We ran MACE-MPA-0 (machine-learned potential) on CdSn2O5 (space group Cmcm) and found that its bulk modulus is 130 GPa.
When V₄Zn₅ (space group I4/mmm, no. 139) ((001) in-plane biaxial strain of -0.8%) is calculated with DFT-LDA, the volume is 12.7 Å³/atom. Experimentally, unstrained V4Zn5 (I4/mmm) has a volume of 14.22 Å³/atom (diffraction).
We ran PET-OMAD-S (machine-learned potential) on Sr₂Hg₄CdIn (space group R3̄m, no. 166) and found that its volume is 25.2 Å³/atom.
When 2H-molybdenum ditelluride (+3.6% strain along the [11̄00] axis, no transverse cell relaxation) is calculated with r²SCAN+rVV10, the lowest optical phonon at the zone centre (negative if imaginary) is 21.26 cm⁻¹.
When ordered Ga₀.₅Al₁.₅O₃ (space group R3, no. 146) ((112̄0) in-plane biaxial strain of +0.75%) is calculated with DFT (PBEsol), the calculated smallest direct gap is 4.714 eV. Experimentally, Ga0.5Al1.5O3 (alloy, R-3c) has a band gap of 7.88 eV (film, XPS energy-loss onset).
When CoTiNi₂Ge₄ (space group Pm, no. 6) is calculated with r2SCAN meta-GGA, the density of states within about 0.2 eV of the Fermi level is 0.477 states/eV per atom.
When WC-type niobium nitride (space group P6̄m2, no. 187) ((0001) in-plane biaxial strain of -1%) is calculated with PET-MAD-S 1.6 (machine-learned potential), the volume is 10.8 Å³/atom. Experiment gives unstrained NbN (P-6m2) a volume of 10.44 Å³/atom (diffraction).
We ran DFT (PBE) on KO₃Br (space group R3m, no. 160) and found that its static permittivity is 6.7. As measured, it has a static permittivity of 7.3 (298 K, at 2 MHz).